Formula  Space group  System  experiment  Theory  Remark  Result
CaAg2GeO4  I-42m  -  -  r2SCAN  -  mean electron mass 0.30 electron masses
GeSi7  Pm  -  -  HSEsol  -  theoretical band gap 0.8 eV
ordered GeS0.5Se0.5  Amm2  -  GeS0.5Se0.5 (alloy, Pnma): smallest direct gap 1.38 eV (polarised absorption and photoreflectance)  LDA  doubtful: the gap is so narrow that the bands may be crossed or inverted  theoretical smallest direct gap 0.614 eV
InGaP2  P3m1  -0.8% biaxial strain in the (0001) plane  unstrained Ga0.5In0.5P (alloy, F-43m): band gap 1.9 eV (298 K, direct, random alloy (disordered Ga/In))  GW (G₀W₀@LDA)  -  theoretical band gap 1.1 eV
PtPdF8  C2  +0.5% uniaxial strain along [100]  -  PBE  doubtful: the k-points may have missed a band edge, or a crossing of bands  mean electron mass 3.92 electron masses
1T-SnSe2  P-3m1  +3% shear strain between [1-100] and [11-20]  -  LDA  -  energy relative to the unstrained cell 2.663 meV/atom; shear stress 1.159 GPa
SrZn2  Fd-3m  -  -  RPBE  without LO-TO splitting  top optical phonon 137 cm⁻¹
Nb3Al3C5  P63/mmc  -  -  PBE  -  density of states within about 0.4 eV of the Fermi level 0.303 states/eV per atom
Ca5Bi3  P63/mcm  -  -  PBE  -  theoretical band gap 0.0 eV
WHfS4  P21/m  at 6 GPa  -  LDA  -  density of states within about 0.4 eV of the Fermi level 0.264 states/eV per atom
VTiGe2  Immm  -  -  PET-OMat-S (machine-learned potential)  -  volume 15 Å³ per atom
In3NPAs  P3m1  -  -  LDA  -  energy of formation 0.0 eV per atom
InGaAlSb3  P3m1  -  -  PET-MAD-S 1.6+D3(BJ) (machine-learned potential)  without LO-TO splitting  top optical phonon 319 cm⁻¹
MgAg2In  Fm-3m  on the lattice of MgAg2Cd  -  PBE  -  lowest optical phonon at the zone centre (negative if imaginary) 85.51 cm⁻¹
Zn4GeSiO8  I-4  -  -  rigid-ion Morse (force field)  -  volume 12 Å³ per atom
ordered Zr0.5Ti0.5Si  Pmmm  at 4 GPa  -  r2SCAN+rVV10  -  density of states within about 0.2 eV of the Fermi level 0.442 states/eV per atom; mean Fermi velocity 5.360 10⁵ m/s
skutterudite LaOs4Sb12  -  at 2 GPa  LaOs4Sb12 (filled skutterudite, Im-3) at ambient pressure: a = 9.303 Å  r2SCAN  -  lattice constant a 9.312 Å; density 9.710 g/cm³; mean distance to the nearest neighbour 2.676 Å; shortest distance from Os to its first shell of neighbours 2.625 Å; longest distance from Os to its first shell of neighbours 2.625 Å; change in volume -1.746 %
moissanite-6H (SiC)  -  started as P63mc  Debye temperature 1200 K (6H, 300 K)  MEAM (force field)  -  elastic Debye temperature 983.0 K
RuPtPdNi  Pmmm  +4.5% shear strain between [001] and [010]  -  LDA  doubtful  mean Fermi velocity 3.046 10⁵ m/s
MgCr2O4  Fd-3m  -1.6% uniaxial strain along [111]  unstrained MgCr2O4 (Fd-3m): volume 10.33 Å³/atom (diffraction)  rigid-ion Morse (force field)  not the ground state  volume 10 Å³ per atom
rutile TiO2  P42/mnm  +5.4% shear strain between [110] and [001]  unstrained TiO2 (rutile, P42/mnm): highest zone-centre phonon 826 cm⁻¹ (Raman)  rigid-ion Morse (force field)  without LO-TO splitting  top optical phonon 888 cm⁻¹
Nb2CN  R-3m  -0.5% biaxial strain in the (10-10) plane  -  SevenNet-0 (machine-learned potential)  -  energy relative to the unstrained cell 0.690 meV/atom; mean in-plane stress, positive in tension -2.007 GPa
BaSrZr2O6  Imm2  -  -  PBE  doubtful: the cell may not be fully relaxed  density 5.607 g/cm³; mean distance to the nearest neighbour 2.234 Å; lattice constant a 5.947 Å; lattice constant b 8.409 Å; lattice constant c 5.963 Å; mean distance from the Zr site to its 6 nearest neighbours 2.105 Å
SnGe6C  P3m1  -  -  r2SCAN  -  density 5.569 g/cm³; mean distance to the nearest neighbour 2.301 Å; lattice constant a 3.896 Å; lattice constant c 12.85 Å; mean distance from the C site to its 4 nearest neighbours 2.259 Å